Computed values

compound & symmetry & system & method & volume [Å³ per atom] & experiment \\
\hline
Sr2GeO4 & Fddd & +0.8% uniaxial strain along [100] & r²SCAN & 16.2 & - \\
In2Al5As6Sb & R3m & uniaxial strain ε = -0.75% along [1-100] & PBEsol & 25.1 & - \\
Sc4Pt3Zn & P4/mmm & - & MACE-MPA-0 (machine-learned potential) & 18.0 & - \\
Hg3ZnSTe3 & R3m & - & SG4 & 30.5 & - \\
C4H6 & C2/m & biaxially strained by -1.5% in the (001) plane & LDA & 7.5 & - \\
C4H3N3 & Pc & +1.5% uniaxial strain along [001] & HSE06+D3 & 10.9 & unstrained C4H3N3 (Pc): volume 10.74 Å³/atom (158 K, diffraction) \\
TaNb5C6 & R32 & - & PBEsol & 12.9 & - \\
Sc2CuAgO4 & C2/m & at 4.5 GPa & r²SCAN & 12.9 & - \\
AgCd2InSe4 & Cm & - & PBEsol & 27.8 & - \\
BaMnOsO6 & P312 & biaxially strained by -4.5% in the (0001) plane & SevenNet-0 (machine-learned potential) & 14.6 & - \\
TiNi4Al5 & P4/mmm & biaxially strained by +1% in the (001) plane & SevenNet-0 (machine-learned potential) & 12.9 & - \\
Y2Pt & Pnma & - & r²SCAN & 25.2 & - \\
CrRu3 & Pmm2 & - & MACE-MPA-0 (machine-learned potential) & 13.5 & - \\
CuAgSbO3 & Pc & at a pressure of 5 GPa & r2SCAN+D3(BJ) & 12.4 & - \\
Pb2Ge4SeTe5 & C2/m & - & SevenNet-0 (machine-learned potential) & 29.4 & - \\
Sr3Bi2 & R-3c & - & HSEsol & 44.9 & - \\
RuAgF6 & R-3 & +2.4% uniaxial strain along [0001] & r²SCAN & 14.5 & - \\
rammelsbergite (NiAs2) & Pnnm & biaxially strained by +0.75% in the (001) plane & r²SCAN & 16.4 & unstrained NiAs2 (Pnnm): volume 16.29 Å³/atom (diffraction) \\
Mo3PtB4 & Pmmm & uniaxial strain ε = +1.5% along [100] & r²SCAN & 10.5 & - \\
ilmenite NiTiO3 & - & uniaxial strain ε = -2% along [0001] & r²SCAN & 9.9 & unstrained NiTiO3 (R-3): volume 10.11 Å³/atom (diffraction) \\
Tl2PbBr4 & C2/m & uniaxial strain ε = -2.4% along [100] & HSE06 & 37.8 & - \\
IrRh3Al12 & Imm2 & - & CHGNet 0.3.0 (machine-learned potential) & 15.5 & - \\
Co2PtNi & Pmma & at a pressure of 4 GPa & MACE-MPA-0 (machine-learned potential) & 12.1 & - \\
Nb6MoPd & I4/mmm & biaxially strained by -1.5% in the (110) plane & r²SCAN & 17.1 & - \\